Simulation summary

Compound	Symmetry	Case	lab value	Method	Remark	Average volume per atom [Å^3/atom]
As2S1.125Se1.875	P2_1/c, No. 14	statistically disordered mixed crystal	-	r²SCAN+rVV10	-	25.3
Cs2BeF4	P21/c	-	-	r2SCAN	-	20.4
tetragonal AlCu2InS4	I-4, No. 82	-	-	r2SCAN	-	19.7
monoclinic CoNiTe4	P2/m, No. 10	-	-	r²SCAN+rVV10	-	22.7
tetragonal BaRu2Si2Sr	P4mm, No. 99	-	-	r²SCAN+rVV10	-	26.8
rock salt MnO	Fm-3m, No. 225	-	volume = 11.02 Å³/atom (diffraction)	r²SCAN+U	-	10.9
Hf0.128W0.872S2	R3m, No. 160	statistically disordered mixed crystal	-	r²SCAN+rVV10	The semilocal gap was 0.10 eV narrower at other k-points than at the end members' valleys, so the gap is too wide by about that	18.4
rhombohedral GaInO3	R-3, No. 148	-	GaInO3 (P63/mmc): volume = 11.42 Å³/atom (diffraction)	r2SCAN	-	11.1